Calculated properties

Compound	Space group	Case	Method	Bulk modulus [GPa]	measured
γ-MoC	P-6m2	-	PET-OMAD-S (machine-learned potential)	324	-
CaGaGeH	P3m1	-	PET-OMAD-S (machine-learned potential)	54	-
CaAgTeF	P4/nmm	-	PBEsol	60	-
wurtzite MgO	P6_3mc	-	PBEsol	114	MgO (rocksalt, Fm-3m): bulk modulus 161.6 GPa (single crystal, ultrasonic resonance)
PdAuSnSb	P3m1	-	PBEsol	106	-
hcp Ru	-	-	PBEsol	350	bulk modulus 327.1 GPa
zinc-blende ZnSe	-	(111) in-plane biaxial strain of -2%	PBEsol	74	unstrained ZnSe (zincblende, F-43m): bulk modulus 62 GPa (ultrasonic)
HgZnSSe	P3m1	-	LDA	65	-
VW3N4	P-6m2	-	r2SCAN	384	-
InGaPAs	R3m	-	PBEsol	67	-
Hf2TiCN2	P-3m1	-	PBEsol	270	-
ordered AlP0.5As0.5	P-4m2	-	PBEsol	79	-